DFT results

According to PBE0@PBE, RbBiO2 in R-3m has a theoretical lowest direct bandgap of 3.426 eV. According to GW (G0W0@PBE), rutile magnesium difluoride (-2.4% biaxial strain in the (001) plane) has a theoretical band-gap energy of 11.6 eV. When unstrained MgF2 (P42/mnm) is measured, the band gap is 12.4 eV (reflectance).